Computed values

SrRuO3 (I4/mcm) | RPBE | density of states within about 0.2 eV of the Fermi level: 0.415 states/eV per atom | spin polarisation near the Fermi level: -38.43 % | largest spin moment on one atom: 1.304 μB; vs expt.: SrRuO3 (Pnma): ordered moment = 1.4 μB (for Ru, neutron powder diffraction)
B2 cobalt aluminide (Pm-3m, No. 221) | PBE | mean Fermi velocity: 3.081 10⁵ m/s | shear modulus (Hill average): 109.7 GPa | Young's modulus (Hill average): 273.5 GPa | elastic constant C11: 280.4 GPa | elastic constant C12: 129.6 GPa | elastic constant C44: 141.0 GPa; vs expt.: Young's modulus = 300 GPa
MgMn5S3Se3 (P3m1, No. 156), same cell size and shape as MgCd5S3Se3 | revPBE | largest spin moment on one atom: 4.713 μB
InPb3 (Fm-3m, No. 225) | PET-OMat-S (machine-learned potential) | volume: 31 Å³ per atom
Sr3HfTi2O9 (P4/mmm, No. 123), biaxially strained by +1% in the (100) plane, cell otherwise fixed | PBEsol | theoretical band gap: 1.7 eV
HoPtBi (P42/mmc, No. 131) | PBEsol | spin polarisation near the Fermi level: -73.94 % | largest spin moment on one atom: 3.501 μB | energy relative to the F-43m order: 226.2 meV/atom
ordered Si0.5Ge0.5 (P3m1, No. 156) | PET-OMAD-S (machine-learned potential) | lowest optical phonon at the zone centre (negative if imaginary): 58.95 cm⁻¹
NbMo (Cmmm, No. 65) | PBEsol | lowest optical phonon at the zone centre (negative if imaginary): 195.6 cm⁻¹
Mg4As2S (P4/mmm, No. 123) | LDA | density of states within about 0.2 eV of the Fermi level: 0.409 states/eV per atom
CuSn4 (Ccce, No. 68), +3% (010) biaxial strain | r2SCAN+D3(BJ) | mean in-plane stress, positive in tension: 1.975 GPa
GaS (gallium(II) sulfide) (R3m, No. 160) | PET-OMAD-S+D3(BJ) (machine-learned potential) | volume: 20 Å³ per atom; vs expt.: GaS (P63/mmc): volume = 21.57 Å³/atom (diffraction)
MoSeS, sheet | SCAN (remark: doubtful) | ionization energy: 5.7 eV